Simulation summary

Calculations on Na3PSe4 (P-421c) with r²SCAN+rVV10 yield a K0 of 25 GPa.
Calculations on Ti2MoC3 (Immm) with DFT-r2SCAN yield a K0 of 298 GPa.
With r²SCAN+U, we obtain for rhombohedral cobalt iron gold oxide CoFeAu2O4 (R-3m) a K0 of 172 GPa.
Calculations on triclinic Ge5Si11 (P1) with DFT-r2SCAN yield a K0 of 89 GPa.
Calculations on beta-TiCu3 with DFT-r2SCAN yield a K0 of 159 GPa.
With r²SCAN+rVV10, we obtain for monoclinic Sb4O4BrF3 (P21/m) a K0 of 27 GPa.
Calculations on tetragonal tantalum phosphide (TaP) (I41md) with DFT-r2SCAN yield a K0 of 215 GPa. In the lab, it shows a bulk modulus of 225 GPa (synchrotron XRD in a diamond anvil cell).
With DFT-r2SCAN, we obtain for rhombohedral Zr2BeBN (R-3m) a K0 of 211 GPa.
With r²SCAN+U+rVV10, we obtain for Ta2VO6 (P42/mnm) a K0 of 212 GPa.
Calculations on rhombohedral Ti4SiC3 (R-3m) with DFT-r2SCAN yield a K0 of 207 GPa.
Calculations on monoclinic Cs4Hg3ZnIn2Al2Te12 (C2) with DFT-r2SCAN yield a K0 of 21 GPa.
Calculations on hexagonal potassium niobium oxide KNbO2 (P63/mmc) with DFT-r2SCAN yield a K0 of 154 GPa.